Simulation summary

Crystal & Symmetry & Theory & Volume per atom [Å3/atom] & measured \\
\hline
Gd$_{11}$InAl$_{20}$O$_{48}$ & F222 & r2SCAN & 11.0 & - \\
Ba$_{2}$YGaTe$_{5}$ & Cmc2$_{1}$ & r2SCAN+rVV10 & 35.4 & volume 34.73 Å³/atom (153 K, diffraction) \\
LiSr2MgSn2 & P21/c & r2SCAN & 29.1 & - \\
β-TaON & - & r2SCAN & 10.7 & volume 10.66 Å³/atom (diffraction) \\
Y$_{3}$HfO$_{6}$ & P2$_{1}$/m & r2SCAN & 13.1 & - \\
Hf$_{14}$ZrWO$_{32}$ & P1 & r2SCAN & 11.5 & - \\
MgHgSi2P4 & I-4 & HSE06 & 20.9 & - \\
Lu$_{6}$In$_{5}$GaO$_{18}$ & Cm & r2SCANh & 13.2 & - \\
Hf$_{2}$S & P6$_{3}$/mmc & r2SCAN+rVV10 & 19.2 & - \\
Ag$_{6}$Au$_{3}$Cd$_{2}$ & P$\bar{1}$ & r2SCAN & 17.8 & - \\
KV8O14 & Pmc21 & r2SCAN & 10.4 & - \\
LaBN$_{2}$ & P$\bar{1}$ & r2SCAN+rVV10 & 12.6 & volume 12.64 Å³/atom (diffraction) \\
Y$_{4}$Zr$_{3}$O$_{12}$ & P$\bar{1}$ & r2SCAN+rVV10 & 13.2 & - \\
Ca$_{8}$Mo$_{15}$SbO$_{32}$ & C2 & r2SCAN+U & 13.8 & - \\
La$_{8}$Hf$_{15}$Ir$_{16}$Pt & P$\bar{4}$m2 & r2SCAN & 22.2 & - \\
Sr$_{3}$Bi$_{2}$O & Cmcm & r2SCAN+rVV10 & 30.6 & - \\